Computed values

crystal, space group, case, theory, remark, result, lab value
Ruddlesden–Popper Sr3Ti2O7, I4/mmm, "Au substituting for Ti, 1 in 8", hybrid DFT (HSE06), -, computed maximum gap around the Fermi energy 0.897 eV; computed energy gap between occupied and unoccupied states 0.000 eV, "undoped Sr3Ti2O7 (I4/mmm): band gap = 3.14 eV (powder, UV-visible diffuse reflectance)"
Ba3CaRu2O9, #194, "chlorine on the oxygen site (next to 1 Ru), 1/18 substitution", r2SCANh, not the ground state; doubtful, computed maximum gap around the Fermi energy 0.374 eV, -
KAcSeTe, #160, "iodine on the selenium site, 1/7 substitution", DD-r2SCANH, -, computed maximum gap around the Fermi energy 2.625 eV; total spin moment per cell 1 μ_B; largest local magnetic moment (spin contribution) 0.045 μ_B, -
YAlGeO5, #55, "zinc on the aluminum site, 1/4 substitution", r2SCAN0, -, computed maximum gap around the Fermi energy 3.823 eV; computed energy gap between occupied and unoccupied states 2.044 eV; total spin moment per cell 1 μ_B; largest local magnetic moment (spin contribution) 0.380 μ_B, -
TiSnTe4, #82, -, r2SCAN50, -, computed maximum gap around the Fermi energy 2.716 eV; computed energy gap between occupied and unoccupied states 2.716 eV, -
LaGaOSe2, #29, -, evGW0@r2SCAN, -, computed maximum gap around the Fermi energy 2.955 eV; computed energy gap between occupied and unoccupied states 2.955 eV, -
Sn3PtS5Se3, #6, "nitrogen on the sulfur site (site 1 of 5), 1/10 substitution", r2SCAN+D3(BJ)-ATM, -, computed maximum gap around the Fermi energy 0.550 eV; computed energy gap between occupied and unoccupied states 0.550 eV, -
SrCu2O2, #141, -, RS-DDH, -, computed maximum gap around the Fermi energy 3.449 eV; computed energy gap between occupied and unoccupied states 3.449 eV, band gap = 3.3 eV (298 K)
Ga6Al2Se5S3, #156, -, DD-r2SCANH, -, computed maximum gap around the Fermi energy 2.154 eV; computed energy gap between occupied and unoccupied states 2.154 eV, -
BaSi4O9, P-6c2, -, PBEsol+D3(BJ), -, computed maximum gap around the Fermi energy 4.377 eV; computed energy gap between occupied and unoccupied states 4.377 eV, -
SeO2, #19, "nitrogen on the oxygen site (1-fold site), 1/16 substitution", HSE06+D3, -, computed maximum gap around the Fermi energy 2.291 eV; computed energy gap between occupied and unoccupied states 2.291 eV; total spin moment per cell 1 μ_B; largest local magnetic moment (spin contribution) 0.614 μ_B, -
SnGeSi14, #160, -, hybrid DFT (HSE06), -, computed maximum gap around the Fermi energy 0.322 eV; computed energy gap between occupied and unoccupied states 0.322 eV, -
Hg2InAlCl4, #8, -, mBJ, -, computed maximum gap around the Fermi energy 1.314 eV; computed energy gap between occupied and unoccupied states 1.314 eV, -
stibnite Sb2S3, -, "beryllium on the antimony site (5-fold site), 1/16 substitution", hybrid DFT (HSE06), -, computed maximum gap around the Fermi energy 1.752 eV; computed energy gap between occupied and unoccupied states 0.000 eV, undoped Sb2S3 (Pnma): band gap = 1.62 eV
CdHg6SeTe6, #44, "neutral selenium-on-mercury antisite (site 3 of 3), 28-atom host supercell", hybrid DFT (HSE06), -, computed maximum gap around the Fermi energy 0.523 eV; computed energy gap between occupied and unoccupied states 0.523 eV, -
InGa3PAs3, #25, -, AM05, -, computed maximum gap around the Fermi energy 0.432 eV; computed energy gap between occupied and unoccupied states 0.432 eV, -
CaNiPt3O8, #166, "neutral oxygen vacancy (next to 1 Ni and 2 Pt), 26-atom host supercell", r2SCANh, -, computed maximum gap around the Fermi energy 1.957 eV; computed energy gap between occupied and unoccupied states 1.957 eV; total spin moment per cell 4 μ_B; largest local magnetic moment (spin contribution) 1.747 μ_B, -
FeSeS, #14, "neutral sulfur self-interstitial, 24-atom host supercell", GW (G0W0 from r2SCAN), -, computed maximum gap around the Fermi energy 0.890 eV; computed energy gap between occupied and unoccupied states 0.890 eV, -
tavorite VPO4F, -, "iron on the vanadium site, 1/4 substitution", Hartree-Fock, doubtful, computed maximum gap around the Fermi energy 9.996 eV, -
Al6AsSb5, #5, -, B3LYP, -, computed maximum gap around the Fermi energy 2.335 eV; computed energy gap between occupied and unoccupied states 2.335 eV, -
scheelite-type BaMoO4, -, "nickel on the molybdenum site, 1/4 substitution", DSH, -, computed maximum gap around the Fermi energy 4.452 eV; computed energy gap between occupied and unoccupied states 4.452 eV; total spin moment per cell 4 μ_B; largest local magnetic moment (spin contribution) 0.794 μ_B, "BaMoO4 (I41/a): optical gap = 4.43 eV (at an unstated temperature, by optical absorption, on a single crystal)"
Rb2SnSb2, #72, "neutral rubidium vacancy, 30-atom host supercell", HISS, -, computed maximum gap around the Fermi energy 1.134 eV; computed energy gap between occupied and unoccupied states 0.158 eV; total spin moment per cell 1 μ_B; largest local magnetic moment (spin contribution) 0.258 μ_B, -
6H-Ba4Ta2O9, #176, "selenium on the oxygen site (4-fold site), 1/18 substitution", HSEsol, -, computed maximum gap around the Fermi energy 4.262 eV; computed energy gap between occupied and unoccupied states 4.262 eV, -
alpha-quartz GeO2, #152, "lithium on the germanium site, 1/9 substitution", hybrid DFT (HSE06), -, computed maximum gap around the Fermi energy 1.840 eV; computed energy gap between occupied and unoccupied states 1.824 eV; total spin moment per cell 3 μ_B; largest local magnetic moment (spin contribution) 0.800 μ_B, "undoped GeO2 (hexagonal, quartz type, P3121): band gap = 6.6 eV"